First-principles data

r2SCAN+SOC gives L10 NiFe (uniaxial strain ε = -1.5% along [100]) a net magnetization of 1.75 μB/atom. Experimentally, unstrained Fe0.5Ni0.5 (alloy, Fm-3m) has a saturation moment per atom of 1.65 μB (magnetisation). PET-MAD-S 1.6 (machine-learned potential) gives GaB$_4$N$_3$P$_2$ (Imm2) an atomic volume of 9.4 Å^3/atom. vdW-DF3-opt2 predicts that Zn6SeTe5 (R3) has an atomic volume of 27.3 Å^3/atom. rVV10 predicts that MoSSe (P2$_1$/m) (same cell size and shape as ZrSSe) (remark: without LO-TO splitting) has a highest optical phonon frequency at Γ of 360 cm⁻¹. As measured, MoSSe (Janus 2H-type monolayer, P3m1) has a highest zone-centre phonon of 444 cm⁻¹ (monolayer, 10 K, Raman). GW (G0W0 from r2SCAN) predicts that SiC (P-6m2) (uniaxial strain ε = -3% along [0001]) has a theoretical minimum direct energy gap of 2.686 eV. Experimentally, unstrained SiC (cubic, F-43m) has a smallest direct gap of 6.0 eV (300 K). PBEsol predicts that Hf3TaN (Pm-3m) (remark: without LO-TO splitting) has a highest optical phonon frequency at Γ of 543 cm⁻¹. CHGNet 0.3.0 (machine-learned potential) gives Cu2GeS3 (Imm2) (+2.4% uniaxial strain along [001]) (remark: without LO-TO splitting) a highest optical phonon frequency at Γ of 292 cm⁻¹. r2SCAN predicts that the sodium bromide NaBr (P4$_2$/mnm) has a theoretical band gap of 4.82 eV. Experimentally, NaBr (NaCl structure, Fm-3m) has a band gap of 7.5 eV (approximate value). HSE06 predicts that the lithium scandium nickel silicide LiScNiSi (F-43m) ((001)-plane biaxial strain: +1.2%) (remark: without LO-TO splitting) has a highest optical phonon frequency at Γ of 453 cm⁻¹. r2SCAN gives the La-Au-Ga compound La$_3$AuGa$_2$ (P4/mmm) (remark: without LO-TO splitting) a highest optical phonon frequency at Γ of 131 cm⁻¹. r2SCAN predicts that the beryllium cadmium zinc telluride BeCd$_2$ZnTe$_4$ (R3m) has an atomic volume of 30.3 Å^3/atom. PBEsol predicts that the lead lanthanum niobium oxide Pb$_2$LaNbO$_6$ (I4/m) has an effective mass of electrons of 0.33 m0. MACE-MPA-0 (machine-learned potential) gives the sodium titanium chromium sulfide Na$_2$TiCrS$_4$ (P2/m) (remark: without LO-TO splitting) a highest optical phonon frequency at Γ of 306 cm⁻¹. r2SCAN gives the Zn-Ni compound ZnNi (R-3m) a theoretical density of 8.325 g/cc, a mean nearest-neighbour distance of 2.443 Å, a unit cell dimension a of 4.816 Å, a cell parameter along the c axis of 11.09 Å and a first-shell ⟨d⟩ at the Zn site of 2.722 Å. PBEsol gives Cu6ZnGe (P-6m2) a density of states within about 0.2 eV of the Fermi energy of 0.296 states/eV per atom. PBEsol predicts that ZnIn$_2$GeN$_4$ (I-42m) has an enthalpy of formation of -0.11 eV per atom.